| Crystal | Symmetry | Case | expt. | Method | Remark | E_vac − E_VBM [eV] |
|---|---|---|---|---|---|---|
| 2H-SiC | P63mc | (10-10) surface, 8.0 Å film, hydrogen-capped | - | HSE06@PBE | - | 5.6 |
| (11-20)-oriented Y2CoAgSb2 surface | R3m, #160 | 4.6 Å thin film | - | WC | - | 3.3 |
| (0001)-oriented beta-Ge3N4 surface | - | 7.8 Å thin film | - | PBE+D3 | - | 5.9 |
| 4H-Ge | P63/mmc | (0001) surface, 6.7 Å film, hydrogen-capped | - | DFT-PBE | - | 4.6 |
| (110)-oriented ZnTe surface | - | 8.7 Å thin film | ionisation energy = 5.76 eV ((110) face) | DFT-PBE | - | 5.2 |
| (10-10)-oriented InAlO3 surface | P63/mmc, #194 | 11.3 Å thin film | - | HSE06@PBE | - | 6.8 |
| HfSnS4 | - | (110) slab, thickness ≈ 8 Å, indexed as {100} in the underlying cubic cell, Te substituted for the outermost S | - | DFT-PBE | - | 5.4 |
| PdPtBr4 | - | 2D sheet | - | DFT (LDA) | doubtful | 6.1 |
| ordered In0.5Ga0.5S0.5Se0.5 | R3m, #160 | 2D sheet, 2 ML | - | PBE+D3(BJ) | doubtful | 5.8 |
| (11-20)-oriented Ga2AlSb3 surface | P3m1, #156 | 8.6 Å thin film | - | HSE06@PBE | - | 4.9 |
| β-GaSe | P63/mmc, #194 | 2D sheet, 2 ML | GaSe (P-6m2): ionisation energy = 5.4 eV (ultraviolet photoemission in ultrahigh vacuum) | r2SCAN+D3(BJ) | - | 5.7 |
| ordered GeSe0.5Te0.5 | Pmc21, #26 | 2D sheet, 2 ML | - | HSE06@PBE | doubtful: the cells may differ in a second way, such as a distortion that only some of them made, so their differences needn't come from the stated change | 4.2 |
| (11-20)-oriented SnSi2 surface | P-3m1, #164 | hydrogen-terminated film, 8.3 Å thick | - | DFT-HSE06 | - | 5.1 |
| (010)-oriented LaYO3 surface | P21/m, #11 | 5.7 Å thin film | - | PBE0@PBE | - | 5.4 |
| (100)-oriented Na2LiCo3O6 surface | C2/m, #12 | 6.3 Å thin film | - | DFT-PBE | - | 3.1 |
| (110)-oriented rock-salt CdSe surface | - | 8.0 Å thin film | CdSe (phase not stated): ionisation energy = 6.62 eV (single crystal, (110) face, 1x1 surface) | DFT-r2SCAN | - | 5.3 |
| (010)-oriented ZnGeN2 surface | P21/c, #14 | 6.4 Å thin film | - | DFT-PBEsol | - | 5.8 |
| HfS2 | - | 2D sheet | - | DFT-PBE | - | 6.4 |
| ordered SnSe1.25S0.75 | Cm, #8 | 2D sheet, 2 ML | - | SCAN | doubtful | 6.4 |
| SnSSe | Cm, #8 | 2D sheet, 1L | - | r2SCAN+rVV10 | doubtful | 6.4 |
| (110)-oriented chalcopyrite CuInSe2 surface | I-42d, #122 | 4.1 Å thin film | CuInSe2 (I-42d): ionisation energy = 5.65 eV (single crystal, (011) face, photoelectron spectroscopy) | DFT-HSE06 | - | 5.8 |
| CaTiO2Te | P3m1 | (11-20) surface, 5.5 Å film | - | DFT-PBE | - | 4.3 |
| ordered In0.5Ga0.5S0.75Te0.25 | Cm, #8 | 2D sheet, 2 ML | - | HSE06@PBE | - | 5.8 |
| (11-20)-oriented ordered Na0.5Li0.5AlS2 surface | P3m1, #156 | 9.6 Å thin film | - | PBE+D3 | - | 5.8 |
| SiO2 | - | (001) slab, roughly 9 angstroms thick | - | DFT-PBEsol | - | 8.1 |
| Cr3AlO4Cl4 | Amm2 | sheet, 1 layer | - | DFT (LDA) | doubtful | 5.8 |
| (10-10)-oriented AlN surface | - | 8.1 Å thin film | AlN (P63mc): ionisation energy = 9.5 eV (air-exposed epitaxial film, unchanged after sputter and anneal, synchrotron ARUPS) | PBEsol+D3(BJ) | - | 5.7 |
| MnBi2Te4 | R-3m, #166 | 2D sheet, 1L | - | DFT (LDA) | - | 4.9 |
| 2H-WTe2 | - | 2D sheet, 4 ML | - | rev-vdW-DF2 | - | 4.8 |
| ordered W0.5Mo0.5TeS | - | 2D sheet | - | DFT-PBEsol | - | 5.0 |
| M-YTaO4 | C2/c | (010) surface, 11.1 Å film | - | DFT-PBEsol | - | 7.0 |
| ordered MoSSe0.5Te0.5 | Cm, #8 | 2D sheet, 2 ML | - | DFT (LDA) | doubtful | 4.1 |